DFT results

- NiZnSn2 [P-3m1, trigonal], -3% equibiaxial strain in (0001): r2SCAN volume 18 Å³ per atom
- AlGa3O6 [Cm, monoclinic]: r2SCAN (remark: doubtful: it includes the strain energy of another functional's geometry) formation energy -2.4 eV per atom
- Mn2FeZnC [P4/mmm], +1.6% uniaxial strain along [001], other dimensions held: PBE density of states within about 0.2 eV of the Fermi level 0.743 states/eV per atom, spin polarisation near the Fermi level -69.84 %, largest spin moment on one atom 2.383 μB, uniaxial stress, positive in tension 5.427 GPa
- BaSrTiZrO6 [Pmmm, orthorhombic]: SevenNet-0 (machine-learned potential) lowest optical phonon at the zone centre (negative if imaginary) -301.8 cm⁻¹
- CsBr2F [P4/mmm, tetragonal]: HSE06 theoretical band gap 3.1 eV
- thorium oxide selenide (ThOSe) [P4/nmm, tetragonal]: SevenNet-l3i5 (machine-learned potential) volume 19 Å³ per atom; vs experimental value: volume = 19.10 Å³/atom (diffraction)
- TaRe2Mo2P5 [Amm2, orthorhombic]: PBE volume 15 Å³ per atom
- In2AsF [P4/nmm]: PBE+D3 (remark: doubtful: it includes the strain energy of another functional's geometry) formation energy -0.8 eV per atom
- wurtzite GaP [P63mc], +1.5% biaxial strain in the (0001) plane, other dimensions held: PBEsol hole mass (harmonic mean over directions) 0.245 m_e, energy relative to the unstrained cell 5.852 meV/atom, mean in-plane stress, positive in tension 3.007 GPa; vs experimental value: unstrained GaP (F-43m): hole mass = 0.5 m_e (298 K)
- wurtzite magnesium telluride, +1% equibiaxial strain in (0001): GW (G₀W₀@PBE) theoretical band gap 3.4 eV; vs experimental value: unstrained MgTe (β, wurtzite, P63mc): band gap = 3.49 eV (direct)
- CuPdNiGa [F-43m], at 2.5 GPa: PBE density of states within about 0.2 eV of the Fermi level 0.537 states/eV per atom, mean Fermi velocity 5.569 10⁵ m/s
- 33R-carborundum, uniaxial [1-100] strain of +0.5%: PBE (remark: doubtful: the k-points may have missed a band edge, or a crossing of bands) electron effective mass 0.50 electron masses; vs experimental value: unstrained SiC (α, wurtzite, P63mc): electron mass = 0.6 m_e
- Fe2CoPtNi4 [Pmmm, orthorhombic]: PBEsol lattice constant a 3.559 Å, lattice constant b 3.594 Å, lattice constant c 7.039 Å, density 11.07 g/cm³, mean distance to the nearest neighbour 2.465 Å, shortest distance from Pt to its first shell of neighbours 2.529 Å
- NiClI, sheet: PBE+U (remark: doubtful) ionization energy 5.6 eV
- HfZrO4 [P21/c]: MACE-MPA-0 (machine-learned potential) energy relative to the P-4m2 structure -10.76 meV/atom
- CoRhIr2Cu2 [Pmm2, orthorhombic]: PBE density of states within about 0.2 eV of the Fermi level 1.198 states/eV per atom, spin polarisation near the Fermi level 0.63 %, largest spin moment on one atom 1.573 μB
- Ga3SbAs2 [P3m1, trigonal]: PBEsol density 5.394 g/cm³, mean distance to the nearest neighbour 2.481 Å, lattice constant a 4.116 Å, lattice constant c 10.09 Å, mean distance from the Sb site to its 4 nearest neighbours 2.593 Å
- Ti7NiSi8 [Pm, monoclinic], +2.4% biaxial strain in (001), no Poisson relaxation: SevenNet-l3i5 (machine-learned potential) energy relative to the unstrained cell 17.05 meV/atom, mean in-plane stress, positive in tension 7.328 GPa
- Cd2C [Fm-3m, cubic]: AM05 (remark: without LO-TO splitting) highest zone-center phonon 164 cm⁻¹
- Ge5Si7 [P3m1, trigonal], uniaxial [1-100] strain of +1%: PET-OMAD-S (machine-learned potential) volume 21 Å³ per atom
- Sr3ZrTi2O9 [P-3m1, trigonal]: mBJ theoretical band gap 3.3 eV
- WMoS4 [P-6m2, hexagonal], uniaxial [11-20] strain of +1%: optB88-vdW volume 18 Å³ per atom
- W2NbCN2 [Pm]: MACE-MPA-0 (machine-learned potential) volume 11 Å³ per atom
- Mn3Fe3GaGe [P4mm, tetragonal], +2.25% biaxial strain in (001), no Poisson relaxation: r2SCAN theoretical band gap 0.0 eV
- MnFeCo [I4mm], +2% uniaxial strain along [100]: MEAM (force field) volume 12 Å³ per atom
- cubic SrZrO3 [Pm-3m], at 1.5 GPa: PBE0@PBE theoretical band gap 6.0 eV
- bct Sn [I4/mmm]: r2SCAN bulk modulus 51 GPa; vs experimental value: bulk modulus = 56.65 GPa (body-centered tetragonal, high-pressure phase, extrapolated to zero pressure, diamond anvil XRD)
- Cs2FeCdC6N6 [Fm-3m, cubic], -2.4% equibiaxial strain in (001): SevenNet-0 (machine-learned potential) volume 19 Å³ per atom
- Ti2NbTa2C5 [R3m, rhombohedral], P = 3 GPa: PBEsol volume 10 Å³ per atom
- Ba2AlNbO6 [Fm-3m]: RPBE transverse speed of sound in a polycrystal 3.860 km/s, elastic Debye temperature 538.1 K
- MgZrBi2 [R-3m, rhombohedral]: MACE-MPA-0 (machine-learned potential) bulk modulus 51 GPa
- CsCl-type AlRu: PBEsol elastic constant C44 136.8 GPa